Simulation summary

crystal; symmetry; system; method; remark; result; experiment
Ba₂HgTeO₆; Fm-3m; -; DFT-PBEsol; -; formation energy per atom -1.81 eV per atom; -
Zn₂SeTe; P3m1; -; DFT-PBE; -; lowest zone-center optical phonon frequency (negative if imaginary) 44.85 cm⁻¹; -
InSe; -; atomically thin sheet; DFT-HSE06; -; calculated energy gap 2.18 eV; -
Mo2Ni3P; P63/mmc; -; DFT-PBEsol; -; density of states within about 0.4 eV of the Fermi energy 0.845 states/eV per atom; -
W₃MoS₂Se₆; P3m1; -1% axial strain in the [1-100] direction; PBE+D3(BJ); -; "strain-induced change in total energy 1.275 meV atom⁻¹; applied uniaxial stress (σ > 0 for tension) -2.058 GPa"; -
GaP; -; -; DFT-PBEsol; -; calculated smallest valence-to-conduction band gap at the same k-point 1.664 eV; smallest direct gap = 2.78 eV (zincblende, 300 K)
rock-salt LaN; Fm-3m; -; LAK; -; volume 19.2 A^3/atom; volume = 18.30 Å³/atom (diffraction)
Ni8SiGe7; Pm; +2.4% biaxial strain in the (001) plane, other dimensions held; DFT (LDA); doubtful: the average over energy may be far from the value at the Fermi level itself, and can even change the other way; density of states within about 0.4 eV of the Fermi energy 0.319 states/eV per atom; -
Nb₂Si₃C₅; R3m; P = 6 GPa; DFT-r2SCAN; -; density of states within about 0.2 eV of the Fermi energy 0.197 states/eV per atom; -
In₃Ga₂AlSb₆; P3m1; P3m1 ordered phase, 12% dissimilar pairs; DFT-PBE; doubtful: it includes the strain energy of another functional's geometry; formation energy per atom -0.12 eV per atom; -
RuCoPtSi₆; P-3m1; P-3m1 ordered phase, 33% dissimilar pairs; PET-OMat-S (machine-learned potential); -; formation energy per atom -0.40 eV per atom; -
β′-AgZn; Pm-3m; -; DFT-PBE; -; "crystallographic density D_x 8.908 g/cm³; mean nearest-neighbour distance 2.758 Å; lattice parameter a 3.185 Å; ⟨d⟩ from the Zn site to its 8 NNs 2.758 Å"; a = 3.16 Å (β', CsCl type, 298 K)
Co₂Si; Fm-3m; -; DFT-PBEsol; -; volume 11.8 A^3/atom; Co2Si (Pnma): volume = 10.89 Å³/atom (diffraction)
TaReS₂Se₂; P-6m2; -; LDA (VWN); -; density of states within about 0.2 eV of the Fermi energy 0.737 states/eV per atom; -
Zr₂S₃Se; -; atomically thin sheet; DFT (LDA); -; ionization energy 6.32 eV; -
ZnTe; F-43m; +1% biaxial strain in the (001) plane; DFT (LDA); -; calculated energy gap 0.75 eV; unstrained ZnTe (F-43m): band gap = 2.2 eV (approximate)